Calculated properties

Formula & Symmetry & Case & Functional & Remark & Result & lab value \\
\hline
Lu$_{4}$CSe$_{3}$ & Cmmm & at the lattice parameters of Lu$_{4}$CS$_{3}$ & GGA-PBEsol & - & density of states within about 0.2 eV of the Fermi level 0.252 states/eV per atom & - \\
Cu$_{2}$CdIn$_{2}$Se$_{5}$ & Cm & -1.6% (001) biaxial strain & SevenNet-l3i5 (machine-learned potential) & - & energy relative to the unstrained cell 2.481 meV/atom; mean in-plane stress, positive in tension -0.952 GPa & - \\
Ti2FeCu9 & P4/mmm & on the lattice of Ti2FeNi9 & r²SCAN & - & calculated band gap 0.00 eV & - \\
KTaN$_{2}$ & Fd$\bar{3}$m & - & GGA-PBEsol & - & lowest optical phonon at the zone centre (negative if imaginary) -176.3 cm⁻¹; mean electronic relative permittivity 5.873; long-wavelength refractive index (mean over directions) 2.423; birefringence (extraordinary less ordinary index) 0.000 & - \\
InGa$_{2}$Al$_{3}$As$_{6}$ & P3m1 & -0.8% axial strain in the [11$\bar{2}$0] direction & HSE & - & calculated band gap 1.37 eV & - \\
C$_{6}$H$_{12}$N$_{3}$OP & R3m & - & HSE06+BSE & - & binding energy of the lowest direct exciton 1.473 eV; energy of the lowest bright exciton 4.865 eV; refractive index at 589 nm with excitons 1.753 & - \\
C3H12GaN & R3m & - & vdW-DF3-opt1 & - & lowest optical phonon at the zone centre (negative if imaginary) -65.52 cm⁻¹ & - \\
Cu2CaGeS2Te2 & P1 & - & r²SCAN & - & mean electron effective mass 1.16 electron masses & - \\
MnO & P6$_{3}$mc & at the lattice parameters of CdO & HSE & - & largest spin moment on one atom 4.603 μB & unstrained MnO (Fm-3m): ordered moment = 4.79 μB (for Mn) \\
MoP & P6$_{3}$/mmc & - & r²SCAN & - & formation energy -0.65 eV per atom & - \\
Pb$_{3}$Nb$_{2}$TiO$_{9}$ & P$\bar{3}$m1 & - & GGA-PBEsol & - & elastic constant C33 236.8 GPa; elastic constant C44 82.65 GPa; Poisson's ratio (Hill average) 0.363; longitudinal speed of sound in a polycrystal 5.525 km/s; transverse speed of sound in a polycrystal 2.559 km/s; elastic Debye temperature 366.8 K & - \\
RbCN & Pmmn & - & GGA-PBEsol & without LO-TO splitting & highest zone-center phonon frequency 2114 cm⁻¹ & - \\
W$_{3}$RuS$_{4}$ & P$\bar{1}$ & - & r²SCAN & - & density of states within about 0.4 eV of the Fermi level 0.430 states/eV per atom & - \\
NaInHfF6 & P312 & +3% biaxial strain in the (10-10) plane & WC & - & mean electron effective mass 0.75 electron masses & - \\
PdAu$_{5}$Ni$_{4}$ & Cmmm & - & PBEsol+DMFT & - & largest lasting moment of a d shell in the paramagnet 0.549 μB; largest instantaneous moment of a d shell 1.026 μB; mass enhancement of the quasiparticles 3.307 & - \\
C4H5N3O5 & P-1 & at 3 GPa & LDA & doubtful & mean electron effective mass 4.20 electron masses & - \\
NiAuPd3In & P-6m2 & - & GGA-PBEsol & - & formation energy -0.16 eV per atom & - \\
Rb$_{2}$TiWN$_{4}$ & I$\bar{4}$ & under biaxial strain of +2% in the (001) plane, other dimensions fixed & HSE & - & mean electron effective mass 0.51 electron masses & - \\
NaLiZnS$_{2}$ & P3m1 & - & HSE12 & - & calculated smallest direct gap 3.405 eV; hole mass (harmonic mean over directions) 0.757 m_e & NaLiZnS2 (alloy, P-3m1): band gap = 3.41 eV (UV-Vis transmission) \\
FePdP & P4/nmm & - & r²SCAN & - & formation energy -0.39 eV per atom & - \\
ordered GaTe$_{0.5}$Se$_{0.5}$ & P6$_{3}$mc & - & HSE06+D3 & - & calculated band gap 1.32 eV & GaTe0.5Se0.5 (alloy, monoclinic, C2/m): band gap = 1.8 eV (nanostructure, photoluminescence) \\
CsAuSe$_{2}$ & P4/mbm & - & TASK & - & mean electron effective mass 0.68 electron masses & - \\
WCo$_{2}$ & C2/m & - & optB88-vdW & - & density of states within about 0.2 eV of the Fermi level 1.107 states/eV per atom & - \\
Ni2AuCuIn8 & P422 & - & HSE & - & formation energy -0.15 eV per atom & - \\
AgGaS$_{2}$ & P3m1 & -3% axial strain in the [11$\bar{2}$0] direction & r²SCAN & doubtful: the cells may differ in a second way, such as a distortion that only some of them made, so their differences needn't come from the stated change & mean electron effective mass 0.50 electron masses & - \\
BaSrCaFeO6 & P42/mmc & - & PET-OMat-S (machine-learned potential) & - & highest zone-centre vibration of the computed cell 642.6 cm⁻¹; energy relative to the F-43m order -2.102 meV/atom & - \\
Rb$_{2}$CoF$_{6}$ & Fm$\bar{3}$m & uniaxial [001] strain of -3.6%, laterally clamped & r2SCAN+rVV10 & - & net magnetic moment 0.56 μB per atom & - \\
ordered MgGeP$_{1.5}$As$_{0.5}$ & Amm2 & P1 ordered phase, 50% dissimilar pairs & r²SCAN & - & density of states within about 0.4 eV of the Fermi level 0.171 states/eV per atom; energy relative to the C2 order 125.1 meV/atom & - \\
ordered CaS$_{0.25}$Se$_{0.75}$ & R$\bar{3}$m & - & HSE & - & calculated band gap 3.05 eV & - \\
Li3Zn & Fm-3m & - & WC & - & density of states within about 0.2 eV of the Fermi level 0.437 states/eV per atom; mean Fermi velocity 7.685 10⁵ m/s; elastic constant C11 32.13 GPa; elastic constant C12 33.10 GPa; elastic constant C44 27.20 GPa & - \\
KAgPbSe$_{2}$ & P2/c & - & BEEF-vdW & - & mean electron effective mass 0.59 electron masses & - \\
BaCdIn & C2/m & - & GGA-PBEsol & - & formation energy -0.44 eV per atom & - \\